Calculations on the (0001) surface plane of Zr6Pb3C4 (R3m, no. 160) with r²SCAN yield a surface energy γ of 0.27 J/m^2.

Calculations on Ag11V12O36 (C2, no. 5) with r²SCAN yield a D_calc of 4.59 g/cm3 and a D(EF) of 0.25 per eV per atom.

Calculations on the (011) surface plane of TaMo5N9 (Cm, no. 8) with r²SCAN yield a surface energy γ of 2.21 J/m^2.

With HSE, we obtain for Pb15RhS32 (C2, no. 5) a formation energy of -0.31 eV/atom.

With r²SCAN, we obtain for the (10-11) surface plane of Ta8Nb4N11 (R-3m, no. 166) an E_vac − EF of 4.98 eV.

With r²SCAN-L, we obtain for MgPt (P4/mmm, no. 123) a D_calc of 11.64 g/cm3 and a D(EF) of 0.21 per eV per atom.

Calculations on Ni9Si (P-1, no. 2) with r²SCAN yield a bulk modulus K of 222 GPa.

Calculations on HfGaGe (Cmcm, no. 63) with GGA-PBEsol yield a formation energy of -0.49 eV/atom.

With HSE, we obtain for ZnBe2S3 (P31, no. 144) a calculated bandgap of 4.78 eV.

Calculations on CsAgTe (P-1, no. 2) (no spin) with r²SCAN+rVV10 yield a calculated minimum direct band gap of 1.67 eV.

With r²SCAN, we obtain for (NH4)3CsSn4F12 (R3, no. 146) a formation energy of -1.62 eV/atom.

With r²SCAN+rVV10, we obtain for the (010) surface of InBr (Cmcm) an ionization energy of 4.42 eV.

With r²SCAN, we obtain for Fe4Pt3Au (P4/mmm, no. 123) a modulus of rigidity of 87 GPa and a Young's modulus of elasticity of 228 GPa.

Calculations on BaB4O7 (Pmn21, no. 31) with G0W0 from r²SCAN yield a minimum direct gap from r²SCAN-based G₀W₀ of 10.54 eV and an offset of the smallest direct gap above the band gap in G0W0 starting from r2SCAN of 0.41 eV.

Calculations on the (11-22) surface plane of A-type La2O3 with r²SCAN+rVV10 yield a surface energy γ of 1.20 J/m^2.

With r²SCAN+U, we obtain for W2O3(PO4)2 (P21/c, no. 14) an atomic volume of 12.7 Å3/atom.

Calculations on Ag2Hg2SiTeS4 (P21, no. 4) with r²SCAN yield a net magnetic moment μ of 0.00 Bohr magnetons per atom.

With the RPA on the rivals' mixture (on r²SCAN's orbitals), we obtain for CuScHf2N4 (P-3m1, no. 164) an E_RPA(compound) − E_RPA(competing phases) of 18 meV/atom.

With optB86b-vdW, we obtain for Si2S3 (R-3, no. 148) a D_calc of 2.23 g/cm3 and a decomposition energy (negative if stable) of 24 meV/atom.

With r²SCAN, we obtain for CsLiMnAs2 (I-4m2) a D_calc of 4.33 g/cm3, an E_coh of 2.81 eV/atom and a D(EF) of 0.378 per eV per atom.

Calculations on LiFeIr3Al (P-6, no. 174) with r²SCAN yield a net magnetic moment μ of 0.66 Bohr magnetons per atom.

With r²SCAN, we obtain for the (110) surface plane of L12 PtCu3 an E_vac − EF of 4.71 eV.

Calculations on Li2VF6 (P2/m, no. 10) with r²SCAN+rVV10 yield a calculated minimum direct band gap of 0.59 eV.

Calculations on Mn4AlSi3N8 (P-4, no. 81) with r²SCAN yield a calculated bandgap of 0.00 eV.

With r²SCAN+rVV10, we obtain for HgSe (C2/c, no. 15) an atomic volume of 27.6 Å3/atom. Measurements on HgSe (F-43m) find a volume of 28.15 Å³/atom (diffraction).

Calculations on Yb3MnCo4Ni (Imma) with r²SCAN yield a D_calc of 10.39 g/cm3, a decomposition energy (negative if stable) of 47 meV/atom, an E_coh of 3.74 eV/atom and a D(EF) of 1.30 per eV per atom.

Calculations on Ba3AlHO4 (I4/mcm) with G0W0 from r²SCAN yield a calculated G₀W₀ quasiparticle band gap of 5.88 eV.

With r²SCAN, we obtain for Cu6Al19Se32 (P-4, no. 81) (remark: the magnetic order is undecided) a net magnetic moment μ of 0.02 Bohr magnetons per atom.

Calculations on cubic CsK2Sb with the study of doping limits (r²SCAN+rVV10, against HSE06's band edges) yield a Fermi-level limit for hole doping, measured upward from the top of the valence band of -0.43 eV and an EC − EF at the n-type doping limit of 0.59 eV.

With r²SCAN, we obtain for the (112) surface plane of LaAlN2 (Pnma, no. 62) (remark: on (112), C next to La, H to La and N) a kinetic barrier to dissociative adsorption of CH4 gas with the r2SCAN meta-GGA of 0.56 eV, an energy barrier for CH4 dissociation from the molecularly adsorbed state (r²SCAN) of 0.79 eV and a CH4 dissociation TS energy (r2SCAN) of 0.56 eV.

Calculations on Bi2GeTeO8 (P2/c, no. 13) with r²SCAN yield a formation energy of -1.31 eV/atom.

Calculations on the neutral C vacancy in HfZrC (R3m, no. 160) (C-rich) with r²SCAN yield a defect formation enthalpy ΔHf of 3.07 eV.